{"compound": "pyrite-type NiS2", "method": "r2SCAN0", "remark": "in its own antiferromagnetic order", "magnetic moment [Bohr magnetons per atom]": 0.0}
{"compound": "spinel ZnCo2O4", "method": "optB88-vdW", "remark": "without LO-TO splitting", "highest optical phonon frequency at Γ [cm^-1]": 692, "observed": "ZnCo2O4 (Fd-3m): highest zone-centre phonon = 717.8 cm⁻¹ (film, resonance Raman)"}